1. La₂Cu₂GeZn [P6̄m2]: HSEsol density of states within about 0.2 eV of the Fermi energy 0.721 states/eV per atom
2. LiBiOSe [P4/nmm], ε_biax = -1.5% in the (001) plane: r2SCAN+D3(BJ) static εr 53.0
3. NaLi₅O₆ [Cm]: PBEsol+D3 average electron effective mass 1.39 m_0
4. ScInS₃ [P2₁/m]: rVV10 lowest optical-branch frequency at the BZ center (negative for an imaginary mode) 28.77 cm^-1
5. LiIrSe₂ [P3̄m1], in the LiIrS₂ lattice: r2SCAN (remark: without LO-TO splitting) ω_max(Γ) 376 cm^-1
6. BeCd₄SeTe₄ [R3m]: r2SCAN50 calculated smallest direct gap 3.758 eV
7. SrCaAu₂Ga₂ [P3̄m1], under uniaxial strain of -1.5% in the [11̄00] direction: PBEsol volume per atom 22.4 Å^3/atom
8. ZrSSe [P2₁/m]: r2SCAN+rVV10 (remark: without LO-TO splitting) ω_max(Γ) 316 cm^-1
9. ScAlN₂ [I4₁/amd]: HSE06 volume per atom 9.9 Å^3/atom
10. Zr₂AuCu [P4/mmm]: HSE06 lowest optical-branch frequency at the BZ center (negative for an imaginary mode) 49.20 cm^-1
11. Ca₆Se₃S₂ [C2/m]: r2SCAN+D4 (remark: doubtful) hole eff. mass (directional harmonic avg.) 1.960 m_0
12. AlBN₂ [P4̄m2], under 4 GPa: DD-RSH-CAM calculated smallest direct gap 5.323 eV
13. Pt₉Al₂Ga [P3̄m1]: PBEsol lowest optical-branch frequency at the BZ center (negative for an imaginary mode) 43.76 cm^-1
14. LiH₂N [P4̄2₁m]: r2SCAN+D3(BJ) a 3.566 Å, ρ_calc 1.318 g/cm³, average distance from each atom to its closest neighbor 1.283 Å [measured: LiH2N (I-4): density 1.18 g/cm³ (298 K)]
15. SiO₂ [C2]: PBE0 calculated smallest direct gap 8.329 eV [measured: SiO2 (P42/mnm): optical gap 8.75 eV (single crystal, 290 K, optical absorption threshold)]
16. PtSiP₂ [P4̄m2], in the NiSiP₂ lattice: HSE06 density of states within about 0.2 eV of the Fermi energy 0.211 states/eV per atom, average electron speed at the Fermi level 7.374 10⁵ m/s
17. RbLiCd₃O₄ [Cm], under uniaxial strain of +1% in the [010] direction: GW (G0W0 from HSE06) calculated energy gap 2.32 eV
18. NaGaIn₂Br₆ [R3̄]: r2SCAN E_f -1.09 eV/atom
19. Zr₂CO [Pmma]: PBEsol (remark: without LO-TO splitting) ω_max(Γ) 714 cm^-1
20. WMoS₃Se [P3m1], under uniaxial strain of +1.2% in the [0001] direction: PBEsol on HSE06 bands + spin-orbit coupling directionally averaged electron mobility at 300 K 222.5 cm²/Vs, electron mobility parallel to the applied stress at 300 K 0.041 cm²/Vs, mean transverse electron mobility (⊥ to the loading axis, 300 K) 333.8 cm²/Vs, μp at 300 K (isotropic average) 271.9 cm²/Vs, hole mobility parallel to the applied stress at 300 K 170.5 cm²/Vs, mean hole mobility transverse to the applied stress at 300 K 322.6 cm²/Vs
21. YScIn [P4/nmm]: PET-OMAD-S (machine-learned potential) (remark: without LO-TO splitting) ω_max(Γ) 213 cm^-1
22. MgLaCuP₂ [P3m1]: PBEsol+D3(BJ) lowest optical-branch frequency at the BZ center (negative for an imaginary mode) 122.0 cm^-1
23. Mn₂AlB₂ MAB phase [Cmmm]: PBEsol net magnetization 0.13 μ_B/atom
24. TiCoZn [Cmcm]: r2SCAN E_f -0.25 eV/atom